Computed values

| Crystal | Symmetry | Case | observed | Theory | Remark | Result |
|---|---|---|---|---|---|---|
| tetragonal Ta₈W | I4/mmm, #139 | +5.4% shear, axes [100] and [001] | - | DFT (PBEsol) | - | density of states within about 0.2 eV of the Fermi level 1.200 states/eV per atom; energy relative to the unstrained cell 12.82 meV/atom; shear stress 4.139 GPa |
| GaB2N2As | Fmm2 | - | - | TASK | - | calculated band gap 1.59 eV |
| La2MnO4 | I4/mmm | - | - | AM05 | - | magnetic moment 0.51 μB per atom |
| Ta5CN4 | R-3m | at 6 GPa | - | DFT (PBEsol) | - | volume 10.4 Å³ per atom |
| orthorhombic AgCNO | Cmcm, #63 | - | optical gap = 4.0 eV (optical) | EV93 | - | calculated band gap 2.18 eV |
| BaCaMnO4 | Fmm2 | - | - | DFT (PBEsol) | doubtful: it relaxed to a cell whose proportions differ from the given one's by over 8% | magnetic moment 0.00 μB per atom |
| trigonal CdHg₅SSe₅ | P3m1, #156 | - | - | DFT (r2SCAN) | without LO-TO splitting | highest zone-center phonon 250 cm⁻¹ |
| trigonal Se₆V₂Zr | P3̄1m, #162 | - | - | PBEsol+SOC | - | density of states within about 0.2 eV of the Fermi level 0.598 states/eV per atom; largest spin moment on one atom 1.161 μB; largest orbital moment on one atom, in size 0.020 μB |
| orthorhombic AlBa₂Zn | Imm2, #44 | - | - | r²SCAN+SOC | doubtful: the k-mesh, or the interpolation on it, may be too coarse | density of states within about 0.2 eV of the Fermi level 0.716 states/eV per atom; mean Fermi velocity 3.862 10⁵ m/s |
| monoclinic LuS₄Ta | P2/c, #13 | - | - | hybrid DFT (HSE06) | - | onset of strong absorption (10 per μm) 2.365 eV; reflectance at 589 nm 32.39 %; refractive index at 589 nm 3.640; extinction coefficient at 589 nm 0.053; refractive index at 193 nm 2.487; extinction coefficient at 193 nm 1.731 |
| PdNi4Cu4In3 | P3m1 | - | - | hybrid DFT (HSE06) | - | calculated band gap 0.00 eV |
| O₂Ti-B | - | +6.75% shear, axes [001] and [010] | - | SevenNet-0 (machine-learned potential) | - | energy relative to the unstrained cell 8.731 meV/atom; shear stress 3.432 GPa |
| Pt3Ni | P4/mmm | - | - | DFT (r2SCAN) | - | density of states within about 0.2 eV of the Fermi level 0.806 states/eV per atom; mean Fermi velocity 4.919 10⁵ m/s; spin polarisation near the Fermi level -27.39 %; largest spin moment on one atom 1.061 μB |
| Ru3Co2 | I4/mmm | +2.4% uniaxial strain along [001], other dimensions held | - | DFT (LDA) | - | energy relative to the unstrained cell 9.527 meV/atom; uniaxial stress, positive in tension 10.40 GPa |
| hexagonal As₂Ba₃P | P6̄2m, #189 | - | - | rMS-RPBEl | - | calculated band gap 0.65 eV |
| NiAu | R-3m | - | - | DFT (LDA) | - | magnetic moment 0.18 μB per atom |